Calculated properties

At the DFT (PBEsol) level, Ra$_{2}$IrH$_{4}$ (I4/mmm, no. 139) shows an electron-phonon resistivity at room temperature along the direction of highest conductivity of 11.42 μΩ-cm, a ρ$_{max}$/ρ$_{min}$ over crystal directions of 6.63, a ρ$_{ph}$(77 K) from Ziman's resistivity formula of 3.28 μΩ-cm, a phonon-limited temperature coefficient of resistivity α (300 K) of 0.379 % per K, a Drude relaxation time at room temperature of 26.9 fs and a Drude plasma frequency ω$_{p}$ from PBEsol of 3.38 eV.
According to DFT (r2SCAN), Ni2In-type FeNiGe has a net magnetic moment μ of 0.00 μB per atom.
According to DFT (r2SCAN), ZrPtGe (Pnma, no. 62) has a calculated electronic band gap of 0.00 eV.
According to r2SCAN+rVV10, RbIO$_{3}$ (R3m, no. 160) (remark: without LO-TO splitting) has an ω$_{max}$(Γ) of 746 1/cm.
At the hybrid DFT (HSE06) level, LiHfON (Pmmn, no. 59) shows a calculated electronic band gap of 3.07 eV.
According to r2SCAN+rVV10, SiS$_{4}$ (I$\bar{4}$2d, no. 122) has a mean atomic volume of 23.9 Å3/atom.
At the anisotropic Eliashberg theory in PBEsol level, NaLi4 (R-3m) shows a critical temperature within the anisotropic Migdal–Eliashberg formalism of 0.0 K.
According to HSE06 with spin-orbit coupling, TlSbTe$_{2}$ (P6$_{3}$/mmc, no. 194) has a calculated electronic band gap of 0.00 eV.
At the r2SCAN, for the best-conducting or the mean polarisation level, SrMg$_{4}$ (I4/mmm, no. 139) shows a lowest plasmon energy ħω_p (highest-conductivity or averaged polarization) of 9.75 eV.
At the DFT (r2SCAN) level, PbGaCl3 (R3c) shows a maximum eigenvalue of the hole effective-mass tensor of 4.43 m0, a hole DOS mass of 4.49 m0, a vertical energy spacing from the valence band edge to the next band below of 0.03 eV and a minimum energy spacing between the highest and second-highest valence bands near the band edge of 0.00 eV.
According to DFT (r2SCAN), CuF$_{3}$ (R$\bar{3}$c, no. 167) has a mean atomic volume of 11.1 Å3/atom.
According to hybrid DFT (HSE06), CsMgSb (P-6m2) has a calculated electronic band gap of 1.42 eV.
According to derived from r2SCAN+U and from harmonic phonons (PBEsol), K$_{2}$LiVF$_{6}$ (Fm$\bar{3}$m, no. 225) has a PBEsol harmonic phonon heat capacity per unit volume at 298 K of 2.86 MJ/(m³·K).
When YTe (Fm-3m) is measured, the volume is 28.30 Å³/atom (diffraction). At the DFT (PBEsol) level, YTe (Pm$\bar{3}$m, no. 221) shows a mean atomic volume of 25.9 Å3/atom.
At the r2SCAN+U level, WO$_{3}$ (Pm, no. 6) shows a net magnetic moment μ of 0.00 μB per atom.
According to DFT (r2SCAN), Nb$_{3}$Se$_{4}$ (P6$_{3}$/m, no. 176) has a spin polarization of the current (negative for minority spin) of 0.0 %, a smallest unscreened plasma frequency for any polarisation direction of 0.54 eV, an intraband plasma frequency maximised over crystal directions of 2.80 eV, a ρ$_{0λ}$ of 47.0 10⁻¹⁶ Ω m², a ρλ along the best axis of 17.5 10⁻¹⁶ Ω m² and a resistivity–mean free path product along the least favorable axis of 295.8 10⁻¹⁶ Ω m².